{"compound": "Mn2OsSn", "space_group": "No. 216", "system": "cell parameters taken from Mn2FeSn", "method": "SCAN", "electronic density of states near the Fermi level (within about 0.2 eV) [states/eV per atom]": 0.554, "mean carrier speed at the Fermi energy [10⁵ m/s]": 3.173, "degree of spin polarisation around E_F [%]": -29.92, "largest on-site spin moment [μB]": 3.867}
{"compound": "NbW3", "space_group": "No. 123", "method": "PBEsol", "C13 [GPa]": 189.0, "C33 [GPa]": 489.0, "C44 [GPa]": 117.4, "Poisson's ratio ν_H in the Hill approximation": 0.305, "longitudinal sound speed in the polycrystalline material [km/s]": 5.271, "transverse elastic wave velocity in the polycrystal [km/s]": 2.792}
{"compound": "Sn2CGe", "space_group": "No. 186", "system": "(10-10) biaxial strain, ε = -3.6%", "method": "r2SCAN+SOC", "electronic density of states near the Fermi level (within about 0.2 eV) [states/eV per atom]": 0.145, "strain-induced change in total energy [meV atom⁻¹]": 30.24, "average in-plane stress (σ_xx + σ_yy)/2 (tensile > 0) [GPa]": -6.379}
{"compound": "CsAgHfF6", "space_group": "No. 149", "system": "[1-100], [11-20] shear strain component = +4.5%", "method": "HSE06", "remark": "without LO-TO splitting", "highest phonon wavenumber at q = 0 (without LO–TO splitting) [cm⁻¹]": 576}
{"compound": "HfRhCo4", "space_group": "No. 216", "method": "HSE06", "average volume per atom [Å³ per atom]": 13}
{"compound": "IrSbTe", "space_group": "No. 198", "method": "PET-MAD-S 1.6 (machine-learned potential)", "average volume per atom [Å³ per atom]": 23}
{"compound": "MgZn2O3", "space_group": "No. 139", "method": "PBEsol", "average volume per atom [Å³ per atom]": 10}
{"compound": "zinc blende gallium arsenide", "method": "N12", "average volume per atom [Å³ per atom]": 23, "experiment": "volume = 22.59 Å³/atom (diffraction)"}
{"compound": "ZrNbAl4", "space_group": "P6/mmm", "method": "PBEsol", "remark": "doubtful: the cell and its end members may not have kept one structure", "mixing enthalpy with respect to P6/mmm NbAl2 and P6/mmm ZrAl2 [meV atom⁻¹]": 37.93}
{"compound": "MnReIr10", "space_group": "No. 12", "method": "LDA", "magnetic moment per atom [μ_B/atom]": 0.2}
{"compound": "wurtzite indium arsenide", "system": "+1% axial strain in the [11-20] direction", "method": "PBEsol", "strain-induced change in total energy [meV atom⁻¹]": 0.486, "applied uniaxial stress (σ > 0 for tension) [GPa]": 0.679}
{"compound": "Zr2PdZn", "space_group": "No. 123", "method": "r2SCAN", "average volume per atom [Å³ per atom]": 18}
{"compound": "SiCl4 (silicon tetrachloride)", "space_group": "No. 15", "system": "at 3 GPa", "method": "rVV10", "average volume per atom [Å³ per atom]": 23}
{"compound": "Li5AgIn2Al4Se12", "space_group": "No. 82", "method": "MACE-MPA-0 (machine-learned potential)", "G_Hill [GPa]": 17.17, "Hill-averaged Young's modulus [GPa]": 44.28, "C11 [GPa]": 48.53, "C12 [GPa]": 23.43, "C13 [GPa]": 30.47, "C33 [GPa]": 52.15}
{"compound": "MoRuIrO6", "space_group": "No. 156", "system": "(0001) biaxial strain, ε = +1%", "method": "r2SCAN", "lattice parameter a [Å]": 3.515, "lattice constant c [Å]": 8.243, "density [g/cm^3]": 9.133, "average nearest-neighbour interatomic distance [Å]": 2.072, "min. O–1NN distance [Å]": 2.031, "maximum first-shell bond length around oxygen [Å]": 2.484}
{"compound": "Ta3In", "space_group": "No. 194", "method": "mBEEF", "average volume per atom [Å³ per atom]": 18}
{"compound": "Ti4TaAg3", "space_group": "No. 123", "method": "r2SCAN+rVV10", "electronic density of states near the Fermi level (within about 0.2 eV) [states/eV per atom]": 1.065}
{"compound": "ordered In0.5Al0.5As0.25Sb0.75", "space_group": "No. 160", "method": "PET-MAD-S 1.6 (machine-learned potential)", "bulk modulus K [GPa]": 49}
{"compound": "Ti3GaN", "space_group": "No. 221", "method": "HSE06", "electronic density of states near the Fermi level (within about 0.4 eV) [states/eV per atom]": 0.747, "highest zone-center phonon frequency of the computed cell [cm⁻¹]": 655.3}
{"compound": "gamma-tungsten trioxide", "system": "uniaxially strained by +3% along [010], zero transverse strain", "method": "HSE06", "calculated band gap E_g [eV]": 3.0, "experiment": "unstrained WO3 (P21/c): band gap = 2.7 eV (indirect)"}
{"compound": "MgLa2HfO6", "space_group": "No. 148", "method": "HSE06", "calculated E_g^dir [eV]": 6.314}
{"compound": "CsKSbH", "space_group": "No. 156", "method": "BEEF-vdW", "average volume per atom [Å³ per atom]": 42}
{"compound": "Sr2Ni2Ru2Si3Ge", "space_group": "C2", "system": "-1.5% biaxial strain in the (001) plane", "method": "HSE12s+SOC", "electronic density of states near the Fermi level (within about 0.2 eV) [states/eV per atom]": 0.241, "strain-induced change in total energy [meV atom⁻¹]": 5.025, "average in-plane stress (σ_xx + σ_yy)/2 (tensile > 0) [GPa]": -3.223}
{"compound": "LiYTe2", "space_group": "No. 160", "method": "r2SCAN+D3(BJ)", "ΔE_f [eV atom⁻¹]": -1.2}
{"compound": "MgGeP2 (magnesium germanium phosphide)", "space_group": "No. 122", "system": "[100], [001] shear strain component = +0.75%", "method": "MACE-MPA-0 (machine-learned potential)", "strain-induced change in total energy [meV atom⁻¹]": 0.146, "σ_shear [GPa]": 0.281}
{"compound": "ordered K1.5Rb0.5AgSb", "space_group": "No. 6", "method": "r2SCAN", "static dielectric constant": 11}
{"compound": "LaLu3O6", "space_group": "Pmn21", "system": "-1% biaxial strain in the (100) plane", "method": "SevenNet-0 (machine-learned potential)", "average volume per atom [Å³ per atom]": 13}
{"compound": "Mg6Se5O", "space_group": "No. 157", "method": "r2SCAN", "ΔE_f [eV atom⁻¹]": -1.7}
{"compound": "Li2ZrGeN2O2", "space_group": "No. 25", "method": "r2SCAN", "remark": "doubtful", "hole eff. mass (directional harmonic avg.) [m_0]": 0.791}
{"compound": "Ru2PtNi", "space_group": "No. 65", "method": "HSE06", "min. optical phonon freq. at Γ (imag. as negative) [cm⁻¹]": 30.21}
{"compound": "Ta3TiW4", "space_group": "No. 65", "method": "PET-MAD-S 1.6 (machine-learned potential)", "G_Hill [GPa]": 50.13, "Hill-averaged Young's modulus [GPa]": 138.1, "Poisson's ratio ν_H in the Hill approximation": 0.377, "longitudinal sound speed in the polycrystalline material [km/s]": 3.928, "transverse elastic wave velocity in the polycrystal [km/s]": 1.743, "Debye temperature from elastic constants [K]": 229.2}
{"compound": "Hf2TiSnC4", "space_group": "P3m1", "method": "PBEsol+DMFT", "highest long-lived on-site d-electron moment in the paramagnetic (PM) phase [μB]": 0.000, "max. instantaneous d moment [μB]": 1.469}